[HSE06@PBE] orthorhombic rubidium selenide (Rb₂Se₃) (Cmc2₁, No. 36), -0.75% uniaxial strain along [010]: computed minimum direct band gap = 1.441 eV
[PET-OMAD-S (machine-learned potential)] hexagonal ordered CuSe₀.₅Te₀.₅ (P6̄m2, No. 187), +0.8% uniaxial strain along [0001]: average volume per atom = 18.2 Å³ per atom
[PET-OMAD-S (machine-learned potential)] tetragonal hafnium niobium oxide (HfNbO₄) (P4̄m2, No. 115): average volume per atom = 10.6 Å³ per atom
[PBE] cubic tin silicide (SnSi₂) (Fm3̄m, No. 225): electronic density of states near the Fermi level (within about 0.2 eV) = 0.589 states/eV per atom, ⟨vF⟩ = 11.07 10⁵ m/s
[PBEsol] In2Ga2P3Sb (Amm2): average volume per atom = 24.7 Å³ per atom
[PBEsol] orthorhombic sodium lanthanum titanium sulfide (NaLaTi₂S₆) (Amm2, No. 38) (remark: doubtful: the cell isn't fully relaxed): computed energy gap = 0.00 eV
[GFN1-xTB (tight binding)] SnSiGe2 (R3m), +1% biaxial strain in the (0001) plane: strain energy = 1.830 meV per atom, average in-plane normal stress (+ tensile, − compressive) = 1.169 GPa
[r2SCAN] tetragonal strontium aluminum tin oxide (SrAl₂SnO₆) (I4̄2m, No. 121), at 2 GPa: cell length a = 5.255 Å, length of lattice vector c = 7.395 Å, ρ_calc = 5.793 g/cc, average nearest-neighbor distance = 1.975 Å, shortest bond length from O to its first coordination sphere = 1.849 Å, maximum first-shell O–neighbour separation r_max = 2.096 Å
[MS2] tetragonal silver aluminum gallium telluride (Ag₂AlGaTe₄) (I4̄, No. 82): average volume per atom = 29.8 Å³ per atom
[PBEsol] Ga2AlBAs4 (P3m1), -4.5% uniaxial strain along [1-100]: average volume per atom = 19.9 Å³ per atom
[PBEsol] B20 CoSi (P213), +0.5% biaxial strain in the (001) plane: strain energy = 0.652 meV per atom, average in-plane normal stress (+ tensile, − compressive) = 2.150 GPa
[r2SCAN] Ti2MoCo (P4/mmm): electronic density of states near the Fermi level (within about 0.2 eV) = 0.984 states/eV per atom, ⟨vF⟩ = 2.714 10⁵ m/s, maximum site-projected spin moment = 0.000 μB
[LDA] orthorhombic Hg₂GeSe₄ (Ama2, No. 40): average volume per atom = 26.0 Å³ per atom; vs experimental value: Hg2GeSe4 (I-4): volume = 25.87 Å³/atom (150 K, diffraction)
[PBE] trigonal ordered WS₁.₂₅Se₀.₇₅ (P3m1, No. 156), -2% biaxial strain in the (0001) plane: electron effective mass m* = 0.47 m_0
[r2SCAN] tetragonal lutetium nickel borocarbide (LuNi₂B₂C) (I4/mmm, No. 139), at 4 GPa: average volume per atom = 10.2 Å³ per atom
[PW91] cubic gallium arsenide (GaAs) (F4̄3m, No. 216), on the lattice of GaP: computed energy gap = 1.13 eV; vs experimental value: unstrained GaAs (zincblende, F-43m): band gap = 1.43 eV
[PBE+D3(BJ)] trigonal calcium cadmium antimonide (CaCd₂Sb₂) (P3̄m1, No. 164): average volume per atom = 28.2 Å³ per atom; vs experimental value: volume = 28.44 Å³/atom (diffraction)
[r2SCAN] C40 chromium disilicide, +2.4% uniaxial strain along [0001]: cell length a = 4.345 Å, length of lattice vector c = 6.468 Å, ρ_calc = 5.096 g/cc, average nearest-neighbor distance = 2.493 Å, shortest bond length from Si to its first coordination sphere = 2.492 Å, maximum first-shell Si–neighbour separation r_max = 2.514 Å; vs experimental value: unstrained CrSi2 (P6222): density = 4.99 g/cm³ (298 K, X-ray density); unstrained CrSi2 (γ hP9, P6222): a = 4.42 Å
[r2SCAN] Cs2Sn2Cl3Br3 (P4mm) (remark: doubtful: it includes the strain energy of another functional's geometry): total energy with respect to the P4̄m2-ordered phase = -1.196 meV per atom
[HSE03] Eu3In2O5F2 (I4/mmm), on the lattice of Ba3In2O5F2: maximum site-projected spin moment = 6.930 μB
[rev-vdW-DF2] rhombohedral GePb₄C₅ (R3m, No. 160): average volume per atom = 16.9 Å³ per atom
[PBEsol] hexagonal yttrium scandium aluminum oxide (Y₂ScAlO₆) (P6̄m2, No. 187): average volume per atom = 12.5 Å³ per atom
[MACE-MPA-0 (machine-learned potential)] orthorhombic titanium orthosilicate (TiSiO₄) (Pmc2₁, No. 26) (remark: without LO-TO splitting): maximum zone-center phonon frequency (no LO-TO splitting) = 1066 cm⁻¹
[PBEsol] AuBiSeTe (R3m): average volume per atom = 31.3 Å³ per atom
[PBE] monoclinic ordered Mg₀.₃₇₅Zn₀.₆₂₅O (Pm, No. 6), +2% biaxial strain in the (001) plane, other dimensions held: strain energy = 7.954 meV per atom, average in-plane normal stress (+ tensile, − compressive) = 5.045 GPa
[PW91] CoPdPt (P3m1): electronic density of states near the Fermi level (within about 0.2 eV) = 1.116 states/eV per atom, ⟨vF⟩ = 3.661 10⁵ m/s, spin polarisation near the Fermi level = -66.00 %, maximum site-projected spin moment = 2.010 μB
[r2SCAN] cubic Lu-Au-In compound LuAu₂In (Fm3̄m, No. 225), -1.5% biaxial strain in the (001) plane: ρ_calc = 14.07 g/cc, average nearest-neighbor distance = 2.971 Å, shortest bond length from Au to its first coordination sphere = 2.971 Å, maximum first-shell Au–neighbour separation r_max = 2.971 Å, (001) out-of-plane strain = 2.605 %
[LDA] monoclinic ordered Mg₀.₂₅Zn₀.₇₅O (Pm, No. 6), +4.5% shear strain between [100] and [001]: computed minimum direct band gap = 1.205 eV; vs experimental value: Mg0.25Zn0.75O (alloy, wurtzite, P63mc): band gap = 3.8 eV (film, 300 K, optical absorption)
[SevenNet-0 (machine-learned potential)] monoclinic lanthanum copper indium oxide (La₄CuInO₈) (C2/m, No. 12): formation energy per atom = -2.65 eV/atom
[PBEsol] HgZnO2 (R3m): computed energy gap = 0.00 eV
[PBEsol] 6H-silicon carbide (P6₃mc, No. 186), -1% biaxial strain in the (0001) plane: hole effective mass (harmonic mean over directions) = 0.730 m_0, strain energy = 3.995 meV per atom, average in-plane normal stress (+ tensile, − compressive) = -6.215 GPa; vs experimental value: unstrained SiC (6H, P63mc): hole mass = 1 m_e (single overall value)
[PBE] orthorhombic Zr-Al-Sn compound ZrAl₂Sn (Pmm2, No. 25), -1% uniaxial strain along [100]: electronic density of states near the Fermi level (within about 0.2 eV) = 0.408 states/eV per atom, ⟨vF⟩ = 4.851 10⁵ m/s, strain energy = 0.882 meV per atom, uniaxial stress (tension positive) = -1.387 GPa